HSE predicts that Cu2Sc2Ba3O5Se2 in I4/mmm has a calculated band-gap energy of 2.9 eV. In the lab, it shows a band gap of 3.09 eV (powder, diffuse reflectance).
sX-LDA predicts that Zn3CdO4 in Pmm2 has a calculated lowest direct band-gap energy E_dir of 1.960 eV. In experiments on Zn3CdO4 (alloy, P63mc), the band gap is 2.46 eV (film, near-band-edge luminescence).
r²SCAN predicts that CuPt in R-3m has a mass per unit volume of 15.75 g/cm3, a mean nearest-neighbour distance of 2.563 angstrom, an a-axis length of 2.699 angstrom, a cell parameter along the c axis of 25.93 angstrom and an average distance from the Cu site to its 12 nearest neighbors of 2.631 angstrom. Experiment gives CuPt (rhombohedral mineral, R-3m) a density of 15.63 g/cm³ (calculated from X-ray cell).
GGA-PBEsol gives SnZnMg in P6_3mc a ΔE_f of -0.1 eV/atom.
r²SCAN predicts that Al3InP4 in P3m1 has a lowest zone-center optical phonon frequency (negative if imaginary) of 61.00 cm^-1, an orientation-averaged phonon thermal conductivity at 300 K of 40.55 W m⁻¹ K⁻¹, a 300 K lattice thermal conductivity (LTC) transverse to the c axis of 51.33 W m⁻¹ K⁻¹, a c-axis lattice thermal conductivity at 300 K of 18.98 W m⁻¹ K⁻¹ and an average lattice thermal conductivity of the isotopically pure crystal at 300 K of 40.64 W m⁻¹ K⁻¹.
SG4 predicts that Cu2AuMg in I4/mmm has a ΔE_f of -0.2 eV/atom.
HISS gives ZnCrF6 in R-3 (-2.4% uniaxial strain along [0001]) a calculated band-gap energy of 4.5 eV.
WC gives CuO in P4_2/mmc (-0.8% uniaxial strain along [100]) (remark: without LO-TO splitting) a highest Γ-point phonon frequency of 547 cm^-1. Experiment gives unstrained CuO (monoclinic tenorite, C2/c) a highest zone-centre phonon of 633.5 cm⁻¹ (powder, in situ Raman).
GGA-PBEsol predicts that Y2BaO3 in C2/m has a mass per unit volume of 6.538 g/cm3, a mean nearest-neighbour distance of 2.396 angstrom, an a-axis length of 6.020 angstrom, a cell length b of 3.471 angstrom, a cell parameter along the c axis of 8.827 angstrom and a β angle of the conventional unit cell of 90.04 degrees.
GGA-PBEsol gives Pt3SrO6 in Cmmm a Debye temperature from elastic wave velocities of 344.4 K.
HSE gives Mo2LaSi2C in P4/mmm (+1.6% uniaxial strain along [110]) a volume per atom of 16 Å³ per atom.
r²SCAN gives Ti2WNi in Fm-3m (+1.5% uniaxial strain along [001]) a volume per atom of 15 Å³ per atom.
r²SCAN gives NiSc2As in Amm2 (-3% biaxial strain in the (001) plane) a first-shell Sc bond distance (max.) of 2.972 angstrom and a relative change in the (001) interplanar spacing of 2.221 %.
r²SCAN predicts that Li2Rb2SeTe in P4mm (on the lattice of K2Li2SeTe) has a calculated lowest direct band-gap energy E_dir of 3.172 eV.
HSE gives Ga5PSb4 in Cm a calculated band-gap energy of 0.8 eV.
r²SCAN predicts that β-MoGe2 has a volume per atom of 15 Å³ per atom. Experimentally, MoGe2 (Pnma) has a volume of 15.65 Å³/atom (diffraction).
HSE gives Ni4CaO8 in R-3m (-1.5% uniaxial strain along [0001]) a calculated band-gap energy of 1.6 eV.
GGA-PBEsol gives ZnAgSO4F in C2/c (on the lattice of NaZnSO4F) a calculated band-gap energy of 2.5 eV.
HSE gives Ta4Cu in Fmmm a lowest zone-center optical phonon frequency (negative if imaginary) of 39.60 cm^-1.
MACE-MPA-0 (machine-learned potential) predicts that Sc2N in P63mc (remark: without LO-TO splitting) has a highest Γ-point phonon frequency of 420 cm^-1.
HSE gives TiCaK2S4 in P2/m a volume per atom of 24 Å³ per atom.
GGA-PBEsol predicts that Al3NiRu2 in P4/mmm has a volume per atom of 13 Å³ per atom.
SCAN+rVV10 predicts that GaBa3O5 in I4/mcm has a density of states N(E) averaged over approximately E_F ± 0.4 eV of 1.036 states/eV per atom.
GGA-PBEsol gives Nb2Hf in Cmmm (on the lattice of TaNb2) a density of states N(E) averaged over approximately E_F ± 0.2 eV of 1.410 states/eV per atom.